* MnFe₂ (P3̄m1), -1.5% biaxial strain in the (0001) plane: PBE volume per atom 10.2 Å3/atom
* Ti2HfCN2 (P3m1), +1% uniaxial strain along [0001]: PET-OMAD-S (machine-learned potential) volume per atom 10.3 Å3/atom
* ordered TaAs₀.₅P₀.₅ (P6̄m2): PBEsol volume per atom 16.3 Å3/atom
* ilmenite cadmium titanium oxide (R3̄), +1% biaxial strain in the (0001) plane: LDA volume per atom 11.6 Å3/atom; vs expt.: unstrained CdTiO3 (R-3): volume 11.85 Å³/atom (diffraction)
* Ba₂HfZrO₆ (Fm3̄m), +1% biaxial strain in the (001) plane: PBEsol volume per atom 14.7 Å3/atom
* YInO3 (R32): SevenNet-l3i5+D3(BJ) (machine-learned potential) volume per atom 13.9 Å3/atom; vs expt.: YInO3 (P63cm): volume 13.86 Å³/atom (diffraction)
* BaSrPt₂As₂ (P3̄m1), -2% uniaxial strain along [11-20]: PBEsol volume per atom 24.2 Å3/atom
* ordered CdS₀.₅Se₀.₅ (R3̄m): PBEsol volume per atom 21.1 Å3/atom
* NiCu2Al (F-43m), at 1.5 GPa: EAM (force field) volume per atom 12.8 Å3/atom
* Zn2SnO4 (Pbam): rigid-ion Morse (force field) volume per atom 11.4 Å3/atom
* Ga₂NP (P4̄m2): PBEsol volume per atom 15.4 Å3/atom
* ordered Hf₀.₅Ti₀.₅I₄ (P2), +1% uniaxial strain along [010]: PET-OMat-S+D3(BJ) (machine-learned potential) volume per atom 38.5 Å3/atom
* NaNdO₂ (I4₁/amd): PBE (remark: not the ground state; doubtful: the run may have ended in a false, metastable or unconverged electronic or spin state) volume per atom 15.5 Å3/atom
* MgAl2 (Fd-3m), +1.5% biaxial strain in the (001) plane: PBEsol volume per atom 18.8 Å3/atom
* K₄AgAuBi₂ (C2/m), -0.5% biaxial strain in the (100) plane: PBE volume per atom 36.4 Å3/atom
* nickel(II) carbonate (NiCO₃) (R3̄c), spins alternating (0001) planes: r2SCAN volume per atom 8.9 Å3/atom; vs expt.: NiCO3 (R-3c): volume 9.05 Å³/atom (diffraction)
* Ca2TiTaO6 (I4/m): PBE volume per atom 12.1 Å3/atom
* YSc₂N₃ (P3̄m1), -2% uniaxial strain along [0001]: PBE volume per atom 12.4 Å3/atom
* zirconium diselenide (ZrSe₂) (P3̄m1): PBE+D3(BJ) volume per atom 24.3 Å3/atom
* HgSn₄S₂Te₃ (I4mm), at 1 GPa: r2SCAN volume per atom 28.4 Å3/atom
* La₅YO₉ (R3), +1.2% biaxial strain in the (0001) plane: SevenNet-0 (machine-learned potential) volume per atom 16.3 Å3/atom
* SrCaZrTiO₆ (I4̄), +2% uniaxial strain along [100]: PET-MAD-S 1.6+D3(BJ) (machine-learned potential) volume per atom 12.5 Å3/atom
* AlB₃N₄ (Pmm2), at 3 GPa: CHGNet 0.3.0+D3(BJ) (machine-learned potential) volume per atom 9.2 Å3/atom
* GeZnSSe (P6̄m2), at 1.5 GPa: LDA volume per atom 23.3 Å3/atom